[Buckingham (force field)] titanium(IV) oxide-II (100) surface, d_slab = 4.5 Å: surface energy = 2.4 J/m2; vs experimental value: TiO2 (rutile, P42/mnm): mean surface energy 2.2 J/m² (calorimetry)
[DFT-PBEsol] ordered Hf0.75Ti0.25Se2, Sb_Se (site 1 of 4) in a sheet, 1 of 24 replaced: lattice constant a = 3.642 Å, lattice constant b = 12.64 Å, height between the outermost atoms = 3.500 Å, mean distance from the doped site to its 3 nearest neighbours = 2.884 Å, change in area per atom = -0.482 %
[DFT-PBEsol] zinc(II) iodide, Se_I in a sheet, 1 of 24 replaced: substitution energy = 1.5 eV
[DFT-r2SCAN] HfVSi4 (010) surface [Amm2], d_slab = 3.6 Å: density of states within about 0.2 eV of the Fermi level = 0.949 states/eV per atom
[PBE0@PBE] ordered Sn0.5Si0.5O2 (110) surface [C2221], d_slab = 15.8 Å: ionization energy = 10.0 eV
[HSE06@PBE] gallium monoselenide, 2D slab: theoretical widest gap near the Fermi level = 2.812 eV, theoretical gap between filled and empty levels = 2.812 eV
[vdW-DF-cx] ordered W0.75Mo0.25S2 [Imm2], V_S× (site 3 of 4), simulation box of 24 atoms: theoretical widest gap near the Fermi level = 0.392 eV, theoretical gap between filled and empty levels = 0.392 eV; vs experimental value: W0.75Mo0.25S2 (alloy, P63/mmc): optical gap 1.9 eV (1 layer, reflectance contrast at room temperature)
[DFT-PBEsol] TaWCo6 [P4/mmm], (001) biaxial strain, ε_∥ = -3.6%: lattice constant a = 3.440 Å, lattice constant c = 7.382 Å
[rVV10] graphite (C) [P63/mmc], neutral C vacancy (site 2 of 2), 48-atom cell: theoretical gap between filled and empty levels = 0.000 eV
[SCAN] SnSSe [Cm], As substituting for Se (site 3 of 3), 12.5% As (remark: doubtful): net spin moment of the cell = 0.333 μB, largest spin moment on one atom = 0.085 μB
[DFT-PBE] wurtzite zinc(II) sulfide (10-10) surface [P63mc], d_slab = 6.7 Å: electron affinity = 3.7 eV; vs experimental value: ZnS (cubic, F-43m): electron affinity 3.9 eV (298 K)
[TPSS] SnGeSi [P3m1], Sb_Sn (next to 4 Si), 1 of 8 replaced: density of states within about 0.4 eV of the Fermi level = 0.207 states/eV per atom